Simulation summary

rigid-ion Morse (force field) predicts that rhombohedral SrAl2ZrO6 (R32) (under an applied pressure of 4.5 GPa) has a V/N of 10.2 Å³/atom. GGA-PBEsol gives spinel CdAl2O4 (uniaxially strained by +0.8% along [001]) a V/N of 10.6 Å³/atom. GGA-PBE predicts that orthorhombic Rb2MnSe2 (Ibam) ((100) in-plane biaxial strain of -1.2%) has a V/N of 33.9 Å³/atom. When unstrained Rb2MnSe2 (Ibam) is measured, the volume is 33.13 Å³/atom (diffraction). SevenNet-l3i5+D3(BJ) (machine-learned potential) predicts that cubic Ba7CaZr8O24 (Pm-3m) has a V/N of 15.0 Å³/atom. DFT-LDA predicts that orthorhombic Au3TaS2Te2 (Cmm2) ((010) in-plane biaxial strain of -0.8%) has a V/N of 26.1 Å³/atom. rigid-ion Morse (force field) predicts that MgZn2O3 (P3m1) (at 4 GPa) has a V/N of 11.5 Å³/atom. CHGNet 0.3.0 (machine-learned potential) gives BeVMn (Ama2) (+1% biaxial strain in the (001) plane) a V/N of 10.7 Å³/atom. MACE-MPA-0 (machine-learned potential) predicts that trigonal PbSi3C2Ge2 (P3m1) has a V/N of 16.9 Å³/atom. DFT-LDA gives Ga2TeSe (P-6m2) (at 4 GPa) a V/N of 23.8 Å³/atom. TPSS gives rhombohedral Pt3NiAl4 (R3) a V/N of 14.1 Å³/atom. GGA-PBE gives trigonal C3Si5 (P3m1) a V/N of 11.8 Å³/atom. GGA-PBEsol predicts that monoclinic Ti2WSi2Ge4 (C2) (uniaxially strained by +2.4% along [010]) has a V/N of 14.9 Å³/atom. r²SCAN gives C16 Zr2Fe a V/N of 18.6 Å³/atom. In the lab, it shows a volume of 19.01 Å³/atom (diffraction). GGA-PBEsol gives ilmenite-type LiNbO3 ((0001) in-plane biaxial strain of +2.4%) a V/N of 11.5 Å³/atom. When unstrained LiNbO3 (R-3) is measured, the volume is 11.26 Å³/atom (diffraction). PET-OMAD-S (machine-learned potential) gives monoclinic TiTa2NbN4 (P2/m) a V/N of 10.2 Å³/atom. PET-OMat-S (machine-learned potential) gives CuInTe2 (I-42d) a V/N of 31.2 Å³/atom. Experimentally, it has a volume of 29.33 Å³/atom (diffraction).